Calculated properties

We ran PBEsol on LuBi₂O₄Cl in P4/mmm, #123 and found that its average volume per atom is 16 Å^3/atom. In the lab, it shows a volume of 16.18 Å³/atom (diffraction).
When CaSr3S4 in P4/mmm (-1.5% biaxial strain in the (100) plane) is calculated with r2SCAN+D3(BJ)-ATM, the lowest optical-branch frequency at the BZ center (negative for an imaginary mode) is 62.95 cm-1, the average high-frequency dielectric constant is 4.415 and the long-wavelength index of refraction (isotropic average) is 2.101.
When ordered Cs₀.₅Na₀.₅I in P4/nmm, #129 is calculated with r2SCAN (remark: doubtful: two programs disagree under PBEsol), the average electron effective mass is 0.34 mₑ.
We ran HSEsol on the Fe-Ni-Ga compound Fe₃Ni₃Ga₂ in Fmmm, #69 (remark: doubtful: it relaxed to a cell whose proportions differ from the given one's by over 8%) and found that its calculated band gap E_g is 0.0 eV.
When lutetium scandium germanide (LuScGe₂) in Amm2, #38 is calculated with TPSS, the calculated band gap E_g is 0.0 eV.
We ran PBEsol on ordered ZnZr₀.₅Ti₀.₅O₃ in R3, #146 (remark: doubtful) and found that its average electron effective mass is 3.32 mₑ.
When barium zirconium lead oxide (Ba₂ZrPbO₆) in I4/m, #87 is calculated with r2SCAN+rVV10, the heat of formation is -2.8 eV atom⁻¹.
We ran PBEsol on ordered LiSnBr₀.₅Cl₂.₅ in P1, #1 (remark: doubtful) and found that its average electron effective mass is 1.11 mₑ.
When SbNS2Cl6 in Immm (at 2 GPa) is calculated with HISS, the calculated smallest direct gap is 3.152 eV.
When Sr₂SbAsH₂ in Pm, #6 is calculated with ωB97X, the calculated band gap E_g is 4.9 eV.
When AuPS₂ in Pm, #6 (-1% biaxial strain in the (100) plane) is calculated with HSE06+D3, the longest P bond length in the first coordination shell is 2.267 Å and the strain perpendicular to the (100) plane is 0.685 %.
We ran PET-OMat-S (machine-learned potential) on tungsten vanadium nitride (WV₃N₄) in Cmm2, #35 and found that its lowest optical-branch frequency at the BZ center (negative for an imaginary mode) is 230.0 cm-1.
When LiNbO3-type ZnGeO₃ in R3c, #161 (-1% uniaxial strain along [11-20]) is calculated with r2SCAN, the elastic strain energy is 1.000 meV/atom and the uniaxial stress σ (positive in tension) is -3.354 GPa.
When the Pt-Au-Cu compound Pt₃Au₂Cu in P3̄m1, #164 is calculated with LDA, the average volume per atom is 15 Å^3/atom.
We ran GW (G0W0 from r2SCAN) on magnesium aluminum sulfide (MgAl₂S₄) in R3̄m, #166 and found that its calculated smallest direct gap is 4.027 eV. In the lab, MgAl2S4 (Pnma) shows an optical gap of 4.33 eV (at 13 K, by optical absorption, on a single crystal).
When ordered ZnS₀.₇₅Te₀.₁₂₅Se₀.₁₂₅ in Pm, #6 is calculated with r2SCAN, the directional harmonic mean hole mass ⟨1/m_h*⟩⁻¹ is 0.456 mₑ.